Task: estimate the LDA result for rhombohedral ordered ZnSe0.8Te0.2 in #160.
Answer: volume 23 A^3/atom

Task: estimate the PET-OMat-S+D3(BJ) (machine-learned potential) result for tetragonal Ba3PtO4 in #139.
Answer: frequency of the lowest Γ-point optical mode (negative values denote imaginary frequencies) 40.76 cm-1

Task: estimate the optPBE-vdW result for Ta3NbN4O4 in P1.
Answer: calculated minimum direct band gap 2.024 eV

Task: estimate the PBEsol result for cubic ZrAgZn2 in #225.
Answer: bulk modulus B 120 GPa

Task: estimate the PBEsol result for tetragonal RuRh2Pt in #123.
Answer: frequency of the lowest Γ-point optical mode (negative values denote imaginary frequencies) 105.8 cm-1, ab-plane electron-phonon resistivity at 300 K 6.817 uOhm cm, 300 K lattice-scattering resistivity along c 9.613 uOhm cm, electron-phonon coupling strength λ 0.385 and conduction-electron mean free path at 300 K 7.794 nm

Task: estimate the HSE06 result for Ti3Rh2Ag in P4/mmm (remark: doubtful).
Answer: electronic density of states near the Fermi level (within about 0.2 eV) 0.461 states/eV per atom

Task: estimate the HSE06 result for YAu in Cmcm.
Answer: frequency of the lowest Γ-point optical mode (negative values denote imaginary frequencies) 71.42 cm-1

Q: What does optB88-vdW give for IrPt2Cu in Pmmm?
A: The volume is 15 A^3/atom.

Task: estimate the MS0 result for hexagonal Y3CuSi2Al3 in #189.
Answer: electronic density of states near the Fermi level (within about 0.2 eV) 0.446 states/eV per atom

Q: What does PET-MAD-S 1.6 (machine-learned potential) give for CuAgSn in R-3m?
A: The heat of formation is 0.1 eV/atom.

Q: What does HSE06 give for tetragonal TiCu3Al2 in #123?
A: The electronic density of states near the Fermi level (within about 0.2 eV) is 0.260 states/eV per atom, the spin polarization near E_F is -0.81 % and the maximum spin magnetic moment on a single atom is 0.803 μB.

Task: estimate the PBEsol result for CaMgPb in P4/nmm (at 2 GPa) (remark: without LO-TO splitting).
Answer: ω_max(Γ) 258 cm-1

Q: What does vdW-DF-C09 give for orthorhombic ordered Mg0.5Zn0.5O in #59?
A: The calculated VBM–CBM gap is 2.5 eV.
Measurements on Mg0.5Zn0.5O (alloy) find a band gap of 4.5 eV (film).

Task: estimate the r2SCAN result for tetragonal BaO2 (-2% uniaxial strain along [100]).
Answer: density 5.697 g cm⁻³, mean nearest-neighbour distance 1.892 Å, shortest bond length from O to its first coordination sphere 1.492 Å, longest O bond length in the first coordination shell 1.492 Å and strain averaged over the two transverse directions 0.607 %
In the lab, unstrained BaO2 (tetragonal, I4/mmm) shows a density of 5.43 g/cm³.

Task: estimate the HSE12+SOC result for trigonal CdZn5S4Se2 in #156.
Answer: calculated VBM–CBM gap 2.7 eV

Task: estimate the PET-OMat-S (machine-learned potential) result for AlB2As3 in I-4m2 (at 10 GPa).
Answer: orientation-averaged phonon thermal conductivity at 300 K 86.31 W/m·K, κ_L perpendicular to c at 300 K 104.5 W/m·K, κ_ph ∥ c at 300 K 49.87 W/m·K and directionally averaged lattice thermal conductivity at 300 K without isotope scattering 87.56 W/m·K

Task: estimate the PBEsol result for InGa2AsSb2 in P3m1 (-3.6% biaxial strain in the (0001) plane).
Answer: electronic density of states near the Fermi level (within about 0.2 eV) 0.131 states/eV per atom, polarization-averaged intraband plasma energy 1.573 eV, intraband plasma energy for polarisation parallel to the basal plane 1.668 eV, Drude plasma energy ħω_p along the c axis 1.363 eV, mean ρ_0 × λ over crystal directions 96.99 10⁻¹⁶ Ω m² and resistivity–mean free path product in the basal plane 82.21 10⁻¹⁶ Ω m²

Task: estimate the PBEsol result for Cd3Zn3S4Te2 in P3m1.
Answer: electron band mass 0.10 m_0

Task: estimate the r2SCAN result for K2HfF4BrCl in Cm (at 1.5 GPa) (remark: without LO-TO splitting).
Answer: ω_max(Γ) 581 cm-1

Task: estimate the PBEsol+D3(BJ) result for orthorhombic K2Li4AsSb in #25.
Answer: hole effective mass (harmonic mean over directions) 0.358 m_0

Q: What does r2SCAN give for tetragonal BaCo2Si2 in #139?
A: The bulk modulus B is 78 GPa.

Q: What does r2SCAN+SOC give for trigonal MgZnInSn in #156?
A: The volume is 24 A^3/atom.

Task: estimate the r2SCAN+rVV10 result for MgCrO2 in P4/mmm (remark: not the ground state).
Answer: net magnetic moment μ 1.0 μB per atom

Task: estimate the PET-OMat-S (machine-learned potential) result for monoclinic Au2AgNiIn2 in #5 (+2% biaxial strain in the (010) plane).
Answer: volume 19 A^3/atom

Task: estimate the PBEsol result for AgCuAlGaTe4 in I-4.
Answer: volume 28 A^3/atom

Q: What does SevenNet-0 (machine-learned potential) give for monoclinic Ag2SiTe3 in #14 (remark: without LO-TO splitting)?
A: The ω_max(Γ) is 330 cm-1.

Q: What does MACE-MPA-0 (machine-learned potential) give for hexagonal Ti2RhCuAl2 in #187?
A: The bulk modulus B is 140 GPa.

Task: estimate the DD-r2SCANH result for monoclinic NaLiAu2Pb2Te4 in #3 (-2% uniaxial strain along [100]).
Answer: calculated minimum direct band gap 2.123 eV

Q: What does PBEsol give for rutile-type ZrO2 in P42/mnm (at 8 GPa) (remark: doubtful: two programs disagree under PBEsol)?
A: The orientation-averaged phonon thermal conductivity at 300 K is 14.99 W/m·K, the κ_ph ∥ c at 300 K is 18.01 W/m·K and the directionally averaged lattice thermal conductivity at 300 K without isotope scattering is 15.14 W/m·K.
Measurements on ZrO2 (phase not stated) at ambient pressure find a thermal conductivity of 1.97 W/(m K) and a thermal conductivity of 2 W/(m K) (ceramic, stabilised).

Task: estimate the vdW-DF3-opt1 result for rhombohedral PbHg3SeTe3 in #160.
Answer: heat of formation -0.1 eV/atom

Q: What does optB86b-vdW give for rhombohedral ZnNi in #166?
A: The volume is 13 A^3/atom.
In experiments on ZnNi (Pm-3m), the volume is 12.30 Å³/atom (diffraction).

Q: What does HSE06 give for Mg4GeSe5 in I4/m?
A: The heat of formation is -1.1 eV/atom.